Computed values

r2SCAN gives Rb₃Y₂(BO₃)₃ [Pna2₁, orthorhombic] an electrons per atom (filled shells, O 2p) of 5.0 and a band centre from the valence band top (filled shells, O 2p) of -2.27 eV. r2SCAN gives UIrGa [P-62m] a states at the Fermi level per eV per atom of its element (U 6d) of 0.21, a states at the Fermi level per eV per atom of its element (U 5f) of 1.07, a states at the Fermi level per eV per atom of its element (Ir 5d) of 0.10, a states at the Fermi level per eV per atom of its element (Ga 4s) of 0.011 and a states at the Fermi level per eV per atom of its element (Ga 4p) of 0.12. r2SCAN+rVV10 predicts that Zn₃In₂Se₆ [R3, rhombohedral] has a distance to the next valence band of 0.01 eV. r2SCAN gives Mg₂ZrNi [P4mm, tetragonal] a permittivity at 633 nm (ε1) of 1.2 and a permittivity at 633 nm (ε2) of 15. r2SCAN predicts that HfRhGe [Pnma] has a volume of 16 Å³/atom. r2SCAN predicts that CoSn [Pnma, orthorhombic] has an elastic constant (C44) of 64.1 GPa, an elastic constant (C55) of 96.6 GPa and an elastic constant (C66) of 108 GPa. r2SCAN+rVV10 predicts that Ba₂Zr₆BCl₁₇ [I4/m, tetragonal] has a band centre from the valence band top (filled shells, Cl 3p) of -4.40 eV. r2SCAN+rVV10 gives Mn₅Te₈ [P3̄m1, trigonal] a mean Bader basin volume (Mn) of 12.7 Å³ and a mean Bader basin volume (Te) of 34.4 Å³. r2SCAN predicts that Y₆SiSe₅ [C2/m, monoclinic] has a plasma frequency of 4.09 eV, a rms Fermi velocity of 6.32 ×10⁵ m/s, a resistivity times mean free path of 19.5 ×10⁻¹⁶ Ω m², a lowest plasma frequency of 3.85 eV, a highest plasma frequency of 4.27 eV and a resistivity times mean free path along best axis of 18.2 ×10⁻¹⁶ Ω m². r2SCAN predicts that BaPdPtGa [R3m, rhombohedral] has a reflectance (450 nm) of 43 %, a reflectance (550 nm) of 47 %, a reflectance (633 nm) of 53 % and a reflectance (650 nm) of 54 %. r2SCAN predicts that monoclinic ThC₂ has a mean Bader basin volume (Th) of 20.2 Å³ and a mean Bader basin volume (C) of 13.4 Å³. r2SCAN gives Sc4Pd2AgIn [R-3m] an energy of formation of -0.6 eV/atom. r2SCAN+U predicts that Ba₄CaU₃O₁₂ [C2/m, monoclinic] has a volume of 17 Å³/atom. r2SCAN gives CrAl₄ [I4/m, tetragonal] a width of hyperbolic range of 0.00 eV and a mean interband ε2 from 800 to 2500 nm of 59. r2SCAN+rVV10 predicts that Li₃LuBr₆ [C2, monoclinic] has a field gradient Vzz (Lu) of 2.03 ×10²¹ V/m², a field gradient's asymmetry (Lu) of 0.92, a quadrupole coupling size (Lu) of 171 MHz and a highest NQR line (Lu) of 33.4 MHz. r2SCAN+U shifted to the HSE06 gap gives Tl₂BaFe₃F₁₂ [C2/m, monoclinic] a refractive index at 589 nm (at 50° from b) of 1.62, a refractive index at 589 nm (at 40° from b) of 1.69 and a refractive index at 589 nm (at 19° from a) of 1.73. r2SCAN gives ZrVFe [Imma] a field gradient Vzz (Zr) of 1.93 ×10²¹ V/m², a field gradient's asymmetry (Zr) of 0.41, a quadrupole coupling size (Zr) of 8.19 MHz, a highest NQR line (Zr) of 2.38 MHz, a field gradient Vzz (V) of -1.55 ×10²¹ V/m² and a field gradient's asymmetry (V) of 0.05. r2SCAN+rVV10 gives Rb₂AsCl₅ [I4mm, tetragonal] a field gradient Vzz (Rb) of 1.27 ×10²¹ V/m², a field gradient's asymmetry (Rb) of 0.26, a quadrupole coupling size (Rb) of 4.10 MHz, a highest NQR line (Rb) of 2.07 MHz, a field gradient Vzz (As) of -10.6 ×10²¹ V/m² and a field gradient's asymmetry (As) of 0.00. r2SCAN predicts that La₃Ir₅Al₆ [Pmmn, orthorhombic] has a states at the Fermi level per eV per atom of its element (La 5d) of 0.55, a states at the Fermi level per eV per atom of its element (La 4f) of 0.076, a states at the Fermi level per eV per atom of its element (Ir 5d) of 0.35 and a states at the Fermi level per eV per atom of its element (Al 3p) of 0.37. r2SCAN gives Cs₃Ca₂PbF₉ [P3̄m1, trigonal] a hole mass (in the ab plane) of 15 m_e and a hole mass (along c) of 45 m_e. r2SCAN+U predicts that BaInVF₆ [P3m1, trigonal] has a bulk over shear modulus of 2.31, a longitudinal sound speed of 3.77 km/s, a transverse sound speed of 1.98 km/s, a mean sound speed of 2.21 km/s, a Debye temperature of 267 K and a minimum lattice thermal conductivity of 0.70 W/(m K). r2SCAN+U gives KUTiO₅ [C2/c, monoclinic] a quadrupole coupling size (Ti) of 10.1 MHz and a highest NQR line (Ti) of 2.11 MHz. r2SCAN gives Ba3Zn8Ga3 [C2/m] a reflectance (450 nm) of 60 %, a reflectance (550 nm) of 58 %, a reflectance (633 nm) of 56 % and a reflectance (650 nm) of 57 %. r2SCAN gives Sr3Rh3Zn [Cmcm] a states at the Fermi level per eV per atom of its element (Sr 4d) of 0.14, a states at the Fermi level per eV per atom of its element (Rh 4d) of 0.73 and a states at the Fermi level per eV per atom of its element (Zn 3d) of 0.021. r2SCAN+rVV10 predicts that Tl2AgUSe4 [P2/m] has a mean electron mass of 3.80 m_e. r2SCAN+rVV10 gives 1T'-TaTe₂ a unscreened plasma energy of free electrons of 2.30 eV, a least unscreened plasma energy over polarisations of 1.40 eV, a lowest plasmon of 19.52 eV, a sunlight absorbed by an opaque piece of 56 %, a daylight through a 10 nm film of 38 % and a width of hyperbolic range of 0.00 eV. In the lab, TaTe2 (C2/m) shows a plasma energy of 2.83 eV (in the basal plane, 300 K, ab-plane reflectance). r2SCAN+rVV10 predicts that K₂Mg₂InCl₇ [I4/mmm, tetragonal] has an electrons per atom (filled shells, K 3p) of 6.0, a band centre from the valence band top (filled shells, K 3p) of -12.13 eV, an electrons per atom (filled shells, In 5s) of 2.0, a band centre from the valence band top (filled shells, In 5s) of -1.53 eV, an electrons per atom (filled shells, In 5p) of 0.7 and an electrons per atom (filled shells, Cl 3p) of 5.7. r2SCAN+U+rVV10 predicts that LiFe₃Cl₈ [C2/m, monoclinic] has an electrons per atom (filled shells, Fe 3d) of 6.1, a band centre from the valence band top (filled shells, Fe 3d) of -4.45 eV, an electrons per atom (filled shells, Cl 3p) of 5.6 and a band centre from the valence band top (filled shells, Cl 3p) of -2.72 eV. r2SCAN predicts that Na₄LiCl₅ [C2/m, monoclinic] has an energy of formation of -2.1 eV/atom. r2SCAN gives Y4Ir3Ge [Pmm2] a volume of 22 Å³/atom. r2SCAN+rVV10 gives Fe₄Te₃Se [P1, triclinic] a mean electron mass of 4.00 m_e. r2SCAN gives V2Rh3Pt3 [P-6m2] a mean Bader basin volume (V) of 9.0 Å³, a mean Bader basin volume (Rh) of 14.8 Å³ and a mean Bader basin volume (Pt) of 16.6 Å³.